First-principles data

At the r2SCAN level, zirconium silicon selenide (I4/mmm) shows a shear elastic modulus of 44 GPa and a Young's modulus (Y) of 101 GPa.
At the r2SCAN level, a neutral Mn vacancy in MnPt5 (Cmmm) (Mn-rich) shows a formation enthalpy of 2.8 eV.
According to r2SCAN+rVV10, KZr2OTe2 (P4/mmm) has a volume per atom of 26 Å³ per atom.
According to r2SCAN+D4, LiBiO2(OH)2 (C2/c) has a magnetic moment of 0.0 μB per atom.
Experiment gives Cr2O3 (R-3c) a density of 5.21 g/cm³ (specific gravity). Experiment gives Cr2O3 (corundum, R-3c) a smallest direct gap of 3.2 eV (film, 300 K, UV-Vis-IR absorption). At the HSE06 level, eskolaite (chromium sesquioxide) shows a computed min. direct gap of 4.59 eV, a volumetric mass density of 5.25 g cm⁻³ and a decomposition energy ΔEd (compound minus competing phases) of -176 meV atom⁻¹.
At the r2SCAN+rVV10 level, K2Zn7Sn2As8 (P42/nmc) shows a shear elastic modulus of 28 GPa and a Young's modulus (Y) of 71 GPa.
At the r2SCAN level, a ThAl2(10-11) slab (P6/mmm) shows a work function φ of 4.0 eV.
According to r2SCAN, a Ni2PtGa3(013) slab (P212121) (ISPIN = 1) has a work function φ of 4.8 eV.
According to r2SCAN, KPb3SnV3O12 (P-3) has a volumetric mass density of 5.64 g cm⁻³, a decomposition energy ΔEd (compound minus competing phases) of 17 meV atom⁻¹ and an atomization energy per atom of 5.16 eV/atom.
According to r2SCAN+U, MnGa2O4 (Fd-3m) (elements: metals) has a lowest E_f (antisite pair) of 0.46 eV.
At the band alignment (HSE06, as a correction to r2SCAN+rVV10) level, a NaBiTiO4(100) slab (Pbcm) shows a lower of the HSE06 electron and hole injection barriers from CdTe of -0.29 eV, a hybrid-functional (HSE06) hole barrier ΔEv from CdTe for the most stable surface of -0.29 eV and a HSE06 CBO vs. CdTe at the lowest-energy facet of 2.26 eV.
According to r2SCAN, Mo2AlB2 (I-4m2) has a compression modulus of 256 GPa.